Simulation summary

When tetragonal cadmium gadolinium platinum germanide CdGdPtGe2 [#119] is calculated with GGA-PBEsol (remark: without LO-TO splitting), the top optical phonon is 280 cm-1.

When rhombohedral vanadium sulfide VS2 [#166] (-1.6% biaxial strain parallel to (0001)) is calculated with rVV10 (remark: without LO-TO splitting), the top optical phonon is 432 cm-1. In experiments on unstrained VS2 (P-3m1), the highest zone-centre phonon is 390 cm⁻¹ (powder, 5 K, far-infrared absorption in a CsI pellet).

We ran MACE-MPA-0 (machine-learned potential) on HfTiNbN3 [I4mm] (remark: without LO-TO splitting) and found that its top optical phonon is 564 cm-1.

When monoclinic platinum nickel oxide PtNiO4 [#10] is calculated with r2SCAN+D3(BJ) (remark: without LO-TO splitting), the top optical phonon is 625 cm-1.

We ran PET-OMat-S (machine-learned potential) on cubic lanthanum gold antimonide LaAu4Sb [#216] (remark: without LO-TO splitting) and found that its top optical phonon is 173 cm-1.

When rhombohedral In4N2PAs [#160] is calculated with r2SCAN meta-GGA (remark: without LO-TO splitting), the top optical phonon is 529 cm-1.

When Pt3Si [Pm-3m] is calculated with GGA-PBEsol (remark: without LO-TO splitting), the top optical phonon is 198 cm-1.

We ran GGA-PBEsol on MoN2 [P-6m2] (-3% biaxial strain in the (0001) plane) (remark: without LO-TO splitting) and found that its top optical phonon is 1127 cm-1.

When MgZnCdSe3 [P1] is calculated with MACE-MPA-0 (machine-learned potential) (remark: without LO-TO splitting), the top optical phonon is 265 cm-1.

When SnSi4C5 [I-4m2] is calculated with GGA-PBEsol (remark: without LO-TO splitting), the top optical phonon is 874 cm-1.

We ran LDA+U on cubic intermetallic ScCu2In [#225] (cell parameters taken from GdCu2In) (remark: without LO-TO splitting) and found that its top optical phonon is 190 cm-1.

We ran GGA-PBEsol on monoclinic platinum telluride PtTe5 [#10] ([010], [100] shear strain component = +2.25%) (remark: without LO-TO splitting) and found that its top optical phonon is 165 cm-1.

We ran PET-MAD-S 1.6 (machine-learned potential) on orthorhombic Hg2Zn3S2Te3 [#44] (-2% [100] uniaxial strain) (remark: without LO-TO splitting) and found that its top optical phonon is 277 cm-1.

We ran GGA-PBEsol on trigonal intermetallic TiHfAu [#164] (remark: without LO-TO splitting) and found that its top optical phonon is 257 cm-1.

When tetragonal cadmium arsenide CdAs2 [#98] (-1.5% biaxial strain parallel to (110)) is calculated with HSE06 hybrid DFT (remark: without LO-TO splitting), the top optical phonon is 268 cm-1.

We ran GGA-PBEsol on K3AlP2 [Ibam] (+2.4% biaxial strain in the (001) plane) (remark: without LO-TO splitting) and found that its top optical phonon is 367 cm-1.